Calculated properties

According to r²SCAN+D3(BJ), C10H8FNO2S (P-1) (remark: doubtful) has an average electron effective mass of 4.20 m0.
According to DFT (PBEsol), YFeO3 (P4mm) (remark: not the ground state) has a mean atomic volume of 12.4 Å³ per atom. Experimentally, YFeO3 (Pnma) has a volume of 11.19 Å³/atom (diffraction).
At the DFT (r2SCAN) level, BaNi4O8 (R-3m) shows a theoretical bandgap of 0.00 eV.
At the hybrid DFT (HSE06) level, NaLuTe2 (R-3m) shows a formation energy per atom of -1.48 eV per atom.
According to MS-B86bl, Fe2PbSi (P4/mmm) has a mean atomic volume of 15.5 Å³ per atom.
According to mBJ, ordered Sc0.25Al0.75N (R3m) ((11-20) biaxial strain, ε∥ = -2.25%, ε⊥ = 0) has a theoretical minimum vertical band gap of 4.356 eV.
According to PBEsol+DMFT, Sc5Rh4Pd (P4/mmm) has a theoretical bandgap of 0.00 eV.
According to vdW-DF2, Nb6Mg3Ag (Amm2) (using the Nb6AgHg3 cell parameters) has a theoretical bandgap of 0.00 eV.